DFT results

WFe₃Si₂ (P4/mmm, #123) / PET-OMAD-S (machine-learned potential) / volume 11 Å³/atom
Mn₅Ni₆Al (Immm, #71) / MACE-MPA-0 (machine-learned potential) / shear modulus (Hill average) 57.77 GPa / Young's modulus (Hill average) 154.2 GPa / Poisson's ratio (Hill average) 0.334 / longitudinal speed of sound in a polycrystal 5.663 km/s / transverse speed of sound in a polycrystal 2.825 km/s / elastic Debye temperature 406.6 K
Hf₄PbC₂Se (P6̄m2, #187) / PET-OMat-S (machine-learned potential) / shear modulus (Hill average) 84.33 GPa / Young's modulus (Hill average) 209.9 GPa / elastic constant C11 246.3 GPa / elastic constant C12 76.87 GPa / elastic constant C13 85.71 GPa / elastic constant C33 243.1 GPa
NbWS5 (P21/m), on the lattice of NbWSe5 / TM / density of states within about 0.4 eV of the Fermi level 0.178 states/eV per atom
Li₇Cu (Cmmm, #65), +3% shear strain between [010] and [100] / DFT (PBEsol) / mean distance to the nearest neighbour 2.705 Å / shortest distance from Li to its first shell of neighbours 2.600 Å / longest distance from Li to its first shell of neighbours 3.360 Å
MnAg₄Sn (R3m, #160) / DFT (r2SCAN) / net magnetic moment 0.0 μB/atom
Sn3Ni2 (P-3m1) / hybrid DFT (HSE06) (remark: doubtful: it includes the strain energy of another functional's geometry) / formation energy -0.1 eV/atom
In₄SiO₈ (C2/m, #12) / DFT (r2SCAN) / mean distance from the In site to its first shell of neighbours 2.122 Å
LiH₄PCO₃ (P2₁/c, #14), +2.4% uniaxial strain along [010], other dimensions held / rVV10 (remark: doubtful) / hole mass (harmonic mean over directions) 3.921 m_e
Zr₂TiS₃Se₃ (R3, #146), +1% uniaxial strain along [11-20], other dimensions held / r2SCAN0 / calculated smallest direct gap 2.370 eV
C18H14O2S2 (P-1), at 1 GPa / SCC-DFTB+LJ (tight binding) (remark: doubtful) / hole mass (harmonic mean over directions) 4.215 m_e
CrAu2 (I4/mmm) / hybrid DFT (HSE06) / density of states within about 0.4 eV of the Fermi level 0.269 states/eV per atom / largest spin moment on one atom 3.924 μB
CaV₂O₆ (C2/m, #12), -1% uniaxial strain along [010] / DFT (PBEsol) (remark: doubtful) / mean electron effective mass 4.42 m_e
TeSe₃O₈ (Pm, #6), -1% uniaxial strain along [010] / rev-vdW-DF2 / median energy of the optical transitions 6.115 eV / energy relative to the unstrained cell 0.641 meV/atom / uniaxial stress, positive in tension -1.188 GPa
W (Im3̄m, #229), -2.25% uniaxial strain along [111] / GFN1-xTB (tight binding) / volume 17 Å³/atom; vs lab value: unstrained W (Im-3m): volume 15.85 Å³/atom (diffraction)
Ca₃P₂ (P6₃/mmc, #194) / evGW@r2SCAN / calculated smallest direct gap 3.359 eV / median energy of the optical transitions 6.048 eV
CH4N2O (P21212), at 0.5 GPa / rVV10 (remark: without LO-TO splitting) / highest zone-center phonon frequency 3478 cm-1
In6P3BiSb2 (P3m1) / PET-MAD-S 1.6 (machine-learned potential) / lowest optical phonon at the zone centre (negative if imaginary) 23.55 cm⁻¹
Ti₅Co₇ (P3̄m1, #164) / EAM (force field) / volume 14 Å³/atom
Ni₂PdIn₂ (P3m1, #156), on the lattice of Ni2CuIn2 / DFT (PBEsol) / bulk modulus 153 GPa
Pt₂PbSn (Fdd2, #43) / hybrid DFT (HSE06) / density of states within about 0.4 eV of the Fermi level 0.348 states/eV per atom
MoCr₂Ge (Ama2, #40), at 6 GPa / revTPSS / density of states within about 0.2 eV of the Fermi level 0.684 states/eV per atom
LiGaSe2 (Ibam) / SCAN / calculated band gap 2.0 eV; vs lab value: LiGaSe2 (Pna21): band gap 3.34 eV (single crystal, 298 K)
PuMg₂ (Fd3̄m, #227) / DFT (PBEsol) / density 6.582 g/cm³ / mean distance to the nearest neighbour 3.137 Å / lattice constant a 8.391 Å / mean distance from the Mg site to its 6 nearest neighbours 2.967 Å; vs lab value: PuMg2 (CaF2 type, Fm-3m): density 4.83 g/cm³ (X-ray)
CeBr3 (Cmcm) / HSE06+D3(BJ) / largest spin moment on one atom 0.981 μB
CaO₂ (Pa3̄, #205) / TM / volume 13 Å³/atom
Zr₂GaB (R3̄m, #166) / DFT (r2SCAN) / formation energy -0.5 eV/atom
SrMg₂Au₂Sn₂ (R3̄m, #166) / hybrid DFT (HSE06) / formation energy -0.5 eV/atom
Cu₃AgCd₂Si₂Se₈ (C2, #5) / DFT (PBEsol) / volume 23 Å³/atom
CuZrF₆ (P2₁/c, #14) / hybrid DFT (HSE06) / largest spin moment on one atom 0.844 μB
LaAuO2 (P2/c) / DFT (PBEsol) / lowest optical phonon at the zone centre (negative if imaginary) 23.80 cm⁻¹
VFe₂Pt₂ (C2/m, #12) / PBEsol+DMFT / largest lasting moment of a d shell in the paramagnet 1.701 μB / largest instantaneous moment of a d shell 2.359 μB / mass enhancement of the quasiparticles 2.914